DFT-r2SCAN gives HfMn3Co3Ni (R-3m) a volume per atom of 12.9 Å³ per atom. DFT-r2SCAN predicts that PdGa (Pnma) (no spin) has a volume per atom of 15.7 Å³ per atom. Experiment gives PdGa (P213) a volume of 14.68 Å³/atom (295 K, diffraction). DFT-r2SCAN gives Si3BN5 (P-3) a volume per atom of 10.3 Å³ per atom. r2SCAN+U gives CuFe5O8 (F-43m) a volume per atom of 10.7 Å³ per atom. DFT-r2SCAN predicts that SrTeF<sub>6</sub> (Fdd2) has a volume per atom of 15.5 Å³ per atom. r2SCAN+rVV10 gives Al<sub>8</sub>Pd<sub>4</sub>NiFe<sub>3</sub> (Pm-3m) a volume per atom of 13.0 Å³ per atom. r2SCAN+U predicts that NiScRhO5 (P21/c) has a volume per atom of 10.9 Å³ per atom. r2SCAN+rVV10 gives SnCoNiS<sub>4</sub> (Pnma) a volume per atom of 16.2 Å³ per atom. DFT-r2SCAN gives Ni<sub>2</sub>FeYGe<sub>2</sub> (P-3m1) a volume per atom of 15.4 Å³ per atom. DFT-r2SCAN predicts that TaSc<sub>2</sub>CuN<sub>4</sub> (Pbcn) has a volume per atom of 12.0 Å³ per atom. DFT-PBEsol predicts that Ga<sub>5</sub>NiSr<sub>2</sub>Si (Cmcm) has a volume per atom of 19.5 Å³ per atom. DFT-r2SCAN gives W<sub>3</sub>C<sub>2</sub> (Amm2) a volume per atom of 11.6 Å³ per atom. DFT-r2SCAN predicts that Cr8B (Pmmm) has a volume per atom of 12.0 Å³ per atom. r2SCAN+rVV10 gives TaAl<sub>2</sub>ZnS<sub>6</sub> (Pmc2<sub>1</sub>) a volume per atom of 18.3 Å³ per atom. DFT-r2SCAN predicts that α-Fe has a volume per atom of 11.8 Å³ per atom. As measured, Fe (Im-3m) has a volume of 11.84 Å³/atom (diffraction). DFT-r2SCAN gives FeMn<sub>3</sub>Ge<sub>3</sub> (C2/m) a volume per atom of 15.2 Å³ per atom. DFT-r2SCAN gives Cu<sub>7</sub>O<sub>6</sub> (P2/m) a volume per atom of 10.9 Å³ per atom. DFT-r2SCAN gives YOsO4 (P21/c) a volume per atom of 12.1 Å³ per atom. r2SCAN+rVV10 predicts that TiGeMoS<sub>4</sub> (P3) has a volume per atom of 18.7 Å³ per atom. r2SCAN+U gives Ir<sub>2</sub>CoNiO<sub>6</sub> (I4<sub>1</sub>/amd) a volume per atom of 11.6 Å³ per atom. DFT-r2SCAN gives AlCO<sub>2</sub>N (C2/c) a volume per atom of 9.4 Å³ per atom. DFT-r2SCAN gives Ti<sub>2</sub>AlAgO<sub>6</sub> (Pm) a volume per atom of 11.0 Å³ per atom. DFT-r2SCAN gives CrTh2N4 (I4/mmm) a volume per atom of 13.0 Å³ per atom. DFT-r2SCAN gives Co<sub>3</sub>Ge (Fm-3m) a volume per atom of 11.3 Å³ per atom. r2SCAN+U+rVV10 predicts that WMn<sub>2</sub>CdO<sub>6</sub> (R3) has a volume per atom of 11.8 Å³ per atom. DFT-r2SCAN gives Tc<sub>8</sub>Ba<sub>7</sub>O<sub>24</sub> (Pm-3m) a volume per atom of 13.1 Å³ per atom. r2SCAN+rVV10 gives Ta<sub>2</sub>PdO<sub>7</sub> (P2<sub>1</sub>2<sub>1</sub>2) a volume per atom of 11.4 Å³ per atom. DFT-r2SCAN predicts that Ni<sub>3</sub>Ge<sub>2</sub> (R-3m) has a volume per atom of 12.9 Å³ per atom. DFT-r2SCAN gives MnAs (P6<sub>3</sub>/mmc) a volume per atom of 17.9 Å³ per atom. When MnAs (Pnma) is measured, the volume is 16.73 Å³/atom (diffraction). r2SCAN+U predicts that CoLaO<sub>3</sub> (Pnma) has a volume per atom of 11.5 Å³ per atom. Measurements on CoLaO3 (Pm-3m) find a volume of 11.15 Å³/atom (diffraction). DFT-r2SCAN predicts that In<sub>7</sub>Ge<sub>3</sub> (C2/m) has a volume per atom of 26.3 Å³ per atom. r2SCAN+rVV10 predicts that CrPt<sub>3</sub>CuS<sub>5</sub> (P1) has a volume per atom of 17.5 Å³ per atom.